Crystal & Symmetry & System & Functional & Remark & Result & lab value \\
\hline
Fe$_{2}$MnPd & P3m1 & under biaxial strain of +2% in the (0001) plane & PBEsol & not the ground state; doubtful & lattice constant a 2.612 Å; lattice constant c 8.053 Å; density 9.531 g/cm³; mean distance to the nearest neighbour 2.440 Å; shortest distance from Mn to its first shell of neighbours 2.346 Å; longest distance from Mn to its first shell of neighbours 2.623 Å & - \\
GaIn$_{5}$N$_{6}$ & Pmm2 & under biaxial strain of +1.5% in the (001) plane & PBE & - & lattice constant a 3.556 Å; lattice constant b 10.72 Å; lattice constant c 4.868 Å; density 6.515 g/cm³; mean distance to the nearest neighbour 2.120 Å; shortest distance from N to its first shell of neighbours 1.986 Å & - \\
Ti4GaAl3 & Pmmm & +1% biaxial strain in the (010) plane & PBE & - & lattice constant a 2.853 Å; lattice constant b 5.601 Å; lattice constant c 8.169 Å; density 4.353 g/cm³; mean distance to the nearest neighbour 2.799 Å; shortest distance from Ga to its first shell of neighbours 2.800 Å & - \\
SnSeTe & P3m1 & -2% biaxial strain in the (0001) plane & PBE+D3(BJ) & - & lattice constant a 4.037 Å; lattice constant c 5.754 Å; density 6.650 g/cm³; mean distance to the nearest neighbour 2.858 Å; shortest distance from Te to its first shell of neighbours 2.940 Å & - \\
Sc3AlN4 & C2/m & - & r2SCAN & - & lattice constant a 10.31 Å; lattice constant b 3.113 Å; lattice constant c 5.414 Å; density 4.223 g/cm³; mean distance to the nearest neighbour 2.166 Å; β of the conventional cell 99.63 ° & - \\
TmCo9Si4 & I4/mcm & - & PBE & - & lattice constant a 7.677 Å; lattice constant c 11.41 Å & - \\
SiBr4 & P21/c & - & r2SCAN+D3(BJ) & - & lattice constant a 10.06 Å; lattice constant b 6.682 Å; lattice constant c 10.16 Å; density 3.458 g/cm³; mean distance to the nearest neighbour 2.194 Å; β of the conventional cell 102.2 ° & a = 10.132, b = 6.7, c = 10.239 Å (147 K, synchrotron X-ray powder diffraction, on the paper's own axes); SiBr4 (phase not stated): density = 3.292 g/cm³ (202 K) \\
As$_{2}$In$_{3}$Sb & P3m1 & - & PBEsol & - & lattice constant a 4.408 Å; lattice constant c 10.81 Å; density 5.620 g/cm³; mean distance to the nearest neighbour 2.665 Å & - \\
O$_{3}$RbV & Pbcm & - & PBE+U & - & lattice constant a 5.520 Å; lattice constant b 11.61 Å; lattice constant c 5.818 Å & a = 5.261, b = 11.425, c = 5.715 Å (diffraction, on the paper's own axes) \\
AgW & Cmmm & - & PBEsol & - & lattice constant a 3.026 Å; lattice constant b 4.383 Å; lattice constant c 4.851 Å; density 15.05 g/cm³; mean distance to the nearest neighbour 2.663 Å; shortest distance from W to its first shell of neighbours 2.663 Å & - \\
MoS$_{4}$V & - & nanosheet, uniaxially strained in-plane by +1%, normal to a shortest lattice vector & PBEsol & - & lattice constant a 3.131 Å; lattice constant b 5.505 Å; mean distance to the nearest neighbour 2.352 Å; height between the outermost atoms 3.046 Å; shortest distance from Mo to its first shell of neighbours 2.385 Å; longest distance from Mo to its first shell of neighbours 2.388 Å & - \\
Ru$_{2}$TaV & P4/mmm & under biaxial strain of -0.75% in the (001) plane & r2SCAN & - & lattice constant a 2.921 Å; lattice constant c 6.798 Å; density 12.42 g/cm³; mean distance to the nearest neighbour 2.610 Å; shortest distance from Ru to its first shell of neighbours 2.540 Å; longest distance from Ru to its first shell of neighbours 2.955 Å & - \\